Calculated properties

1. Ga2BAs3 in I-4m2, #119: DFT (r2SCAN) lattice constant a 3.774 Å, lattice constant c 16.46 Å, density 5.312 g/cm³, mean distance to the nearest neighbour 2.300 Å, shortest distance from B to its first shell of neighbours 2.201 Å, longest distance from B to its first shell of neighbours 2.201 Å
2. NH4At in Imm2, #44, biaxial ε∥ = +2%, (001) plane: DFT (r2SCAN) lattice constant a 5.498 Å, lattice constant b 7.575 Å, density 3.581 g/cm³, mean distance to the nearest neighbour 1.298 Å, shortest distance from At to its first shell of neighbours 2.650 Å, longest distance from At to its first shell of neighbours 2.983 Å
3. rubidium strontium cadmium sulfide Rb2SrCd2S4 in C2/m, #12, biaxial ε∥ = -2%, (001) plane: DFT (r2SCAN) lattice constant a 15.91 Å, lattice constant b 4.181 Å, lattice constant c 8.058 Å, density 4.011 g/cm³, mean distance to the nearest neighbour 2.761 Å, shortest distance from Rb to its first shell of neighbours 3.432 Å
4. wurtzite InSb in P63mc, +1.5% uniaxial strain along [0001]: DFT (r2SCAN) lattice constant a 4.611 Å, lattice constant c 7.724 Å, density 5.525 g/cm³, mean distance to the nearest neighbour 2.841 Å, shortest distance from Sb to its first shell of neighbours 2.841 Å, longest distance from Sb to its first shell of neighbours 2.868 Å; vs measured: InSb (P63mc): a = 4.571, c = 7.522 Å (nanostructure, X-ray diffraction); unstrained InSb (zincblende, F-43m): density 5780 kg/m³ (298 K)
5. calcium lanthanum hafnium oxide CaLa2HfO6 in R3, #146: DFT-PBEsol lattice constant a 5.881 Å, lattice constant c 14.63 Å, density 6.736 g/cm³, mean distance to the nearest neighbour 2.162 Å
6. Nd2O3 (neodymium(III) oxide) in C2/m, #12: DFT-PBEsol lattice constant a 6.560 Å, lattice constant b 3.767 Å, lattice constant c 5.879 Å, density 7.692 g/cm³, mean distance to the nearest neighbour 2.340 Å, β of the conventional cell 90.14 °; vs measured: Nd2O3 (A, P-3m1): density 7.42 g/cm³
7. tantalum niobium molybdenum carbide Ta4NbMoC3 in P3m1, #156: DFT (r2SCAN) lattice constant a 3.107 Å, lattice constant c 14.68 Å, density 12.84 g/cm³, mean distance to the nearest neighbour 2.172 Å
8. barium zirconium lead oxide Ba2ZrPbO6 in Fm-3m, #225: DFT (r2SCAN) lattice constant a 8.483 Å, density 7.281 g/cm³, mean distance to the nearest neighbour 2.274 Å, shortest distance from Ba to its first shell of neighbours 2.999 Å, longest distance from Ba to its first shell of neighbours 2.999 Å
9. CaYAgS3 in C2/m: hybrid DFT (HSE06) lattice constant a 17.17 Å, lattice constant b 3.881 Å, lattice constant c 8.213 Å, density 4.167 g/cm³, mean distance to the nearest neighbour 2.675 Å, β of the conventional cell 104.1 °
10. magnesium lead tin sulfide MgPb2SnS4 in P2/m, #10: DFT (r2SCAN) lattice constant a 7.031 Å, lattice constant b 4.053 Å, lattice constant c 7.094 Å, density 5.961 g/cm³, mean distance to the nearest neighbour 2.805 Å, β of the conventional cell 109.1 °
11. TiSiC2 in P-4m2, #115, -0.5% [110] uniaxial strain: DFT (r2SCAN) lattice constant a 3.187 Å, lattice constant c 4.622 Å, density 3.535 g/cm³, mean distance to the nearest neighbour 1.941 Å, shortest distance from Ti to its first shell of neighbours 2.028 Å, longest distance from Ti to its first shell of neighbours 2.028 Å
12. monoclinic hafnium molybdate in C2/c, #15, biaxial ε∥ = +2%, (001) plane: DFT (r2SCAN) lattice constant a 11.68 Å, lattice constant c 7.455 Å, density 5.683 g/cm³, mean distance to the nearest neighbour 1.829 Å, shortest distance from Hf to its first shell of neighbours 2.138 Å, longest distance from Hf to its first shell of neighbours 2.354 Å; vs measured: HfMo2O8 (C2/c): a = 11.414, b = 7.91, c = 7.439 Å (powder X-ray diffraction, on the paper's own axes)
13. B4N3As in P3m1, #156, biaxial ε∥ = +1.2%, (0001) plane: DFT (r2SCAN) lattice constant a 2.769 Å, lattice constant c 9.269 Å, density 4.321 g/cm³, mean distance to the nearest neighbour 1.617 Å, shortest distance from As to its first shell of neighbours 1.874 Å, longest distance from As to its first shell of neighbours 2.063 Å
14. scandium indium sulfide Sc2In2S in R-3m, #166: DFT (r2SCAN) lattice constant a 3.530 Å, lattice constant c 31.42 Å, density 5.167 g/cm³, mean distance to the nearest neighbour 2.645 Å, shortest distance from Sc to its first shell of neighbours 2.529 Å, longest distance from Sc to its first shell of neighbours 2.529 Å
15. BeZnTe2 in Pmn21, +1.2% uniaxial strain along [001]: DFT (r2SCAN) lattice constant a 4.139 Å, lattice constant b 8.307 Å, lattice constant c 5.953 Å, density 5.348 g/cm³, mean distance to the nearest neighbour 2.497 Å, shortest distance from Be to its first shell of neighbours 2.449 Å
16. Pb4STe3 in C2/m, #12, +1.5% [010] uniaxial strain: DFT (r2SCAN) lattice constant a 14.88 Å, lattice constant b 4.590 Å, lattice constant c 7.791 Å, density 7.871 g/cm³, mean distance to the nearest neighbour 3.125 Å, shortest distance from Pb to its first shell of neighbours 3.041 Å